MoNi5 (space group Cmmm); PBEsol (remark: without LO-TO splitting); highest zone-center phonon frequency 274 cm⁻¹
Lu4S (space group R-3m), using the Sc4S cell parameters; PBEsol (remark: without LO-TO splitting); highest zone-center phonon frequency 366 cm⁻¹
AlMoNbW (space group P4mm), using the TiNbMoAl cell parameters; PBEsol; resistivity from phonons at 300 K (in the basal plane) 69.90 μΩ cm; resistivity from phonons at 300 K (along c) 84.57 μΩ cm; electron-phonon coupling constant λ 1.063; electrons' mean free path at 300 K 1.539 nm
RhCoP (space group P4/nmm); PBEsol+SOC; density of states within about 0.2 eV of the Fermi level 0.797 states/eV per atom
AsBiTe (space group C2/m), at a pressure of 1 GPa; rVV10; volume 32 Å³ per atom
Ge2BiSbSe5 (space group Cm); HSE06; formation energy -0.2 eV per atom
Ac3Br3ClH3I2 (space group Cm); r2SCAN+D3(BJ); lattice constant a 7.454 Å; lattice constant b 12.91 Å; lattice constant c 7.827 Å; density 5.633 g/cm³; mean distance to the nearest neighbour 2.839 Å; β of the conventional cell 108.2 °
Ba2BiRb2Sb (space group P-4m2), using the K2Ba2BiSb cell parameters; PBEsol; lowest optical phonon at the zone centre (negative if imaginary) 24.79 cm⁻¹
hcp silver (space group P63/mmc); r²SCAN; density 10.33 g/cm³; mean distance to the nearest neighbour 2.901 Å; lattice constant a 2.909 Å; lattice constant c 4.732 Å; mean distance from the Ag site to its 12 nearest neighbours 2.905 Å [experiment: a = 2.93, c = 4.79 Å (diffraction); Ag (Fm-3m): density = 10.5 g/cm³ (pure)]
H5KRb4 (space group R-3m), (0001)-plane biaxial strain: -1%; r²SCAN; energy relative to the unstrained cell 0.410 meV/atom; mean in-plane stress, positive in tension -0.256 GPa
I6LaNa2Rb (space group R3); SevenNet-l3i5+D3(BJ) (machine-learned potential); bulk modulus 14 GPa
CaEuSn4 (space group P2/m); HSE06; net magnetic moment 1.2 μB per atom
Ga2In2SSe2Te (space group Cm); rVV10; bulk modulus 29 GPa
Cs2NaInH6 (space group Fm-3m), at 4.5 GPa; PBEsol (remark: without LO-TO splitting); highest zone-center phonon frequency 1457 cm⁻¹
BeCs2O2 (space group I4/mmm); r²SCAN; formation energy -1.9 eV per atom
CrAg5 (space group Cmmm); r²SCAN; net magnetic moment 0.0 μB per atom